Computed values

[PBEsol] PbHgSe2 (No. 156): V/N = 29.1 Å³/atom
[LDA] hexagonal diamond Si (No. 194) (remark: without LO-TO splitting): highest optical phonon frequency at Γ = 516 cm^-1 [experiment: highest zone-centre phonon 516 cm⁻¹ (4-layer polytype, powder, Raman at room temperature)]
[evGW0@r2SCAN] Na6Si2O7 (P2/c): calculated bandgap = 6.52 eV
[rVV10] UPt2 (No. 63) (remark: doubtful: it includes the strain energy of another functional's geometry): ΔHf = -0.72 eV atom⁻¹
[MACE-MPA-0 (machine-learned potential)] MgIr2S6 (Cmmm): ΔHf = -0.23 eV atom⁻¹
[HSE06] PbCd4Se5 (No. 44): calculated bandgap = 1.92 eV
[HSE06] Ba2MgBi2 (Cmc21), -2.4% uniaxial strain along [010]: calculated smallest direct gap = 0.924 eV
[PBEsol] ordered Cd0.2Zn0.8O (No. 139) (remark: without LO-TO splitting): highest optical phonon frequency at Γ = 515 cm^-1